| formula | space group | case | experiment | theory | remark | top optical phonon [cm-1] |
|---|---|---|---|---|---|---|
| Ag3Al2GaLi3Sc3 | Imm2 | +0.5% isotropic strain within the (001) plane | - | r2SCAN | without LO-TO splitting | 396 |
| rock-salt OSr | Fm-3m | +2.25% [001] uniaxial strain | unstrained OSr (Fm-3m): highest zone-centre phonon 224 cm⁻¹ | PBEsol | without LO-TO splitting | 218 |
| intermetallic SrCo3Ga2 | P6/mmm | - | - | PBEsol | without LO-TO splitting | 301 |
| ordered Cd0.5Hg0.25Zn0.25S | Amm2 | - | - | PET-OMAD-S (machine-learned potential) | without LO-TO splitting | 307 |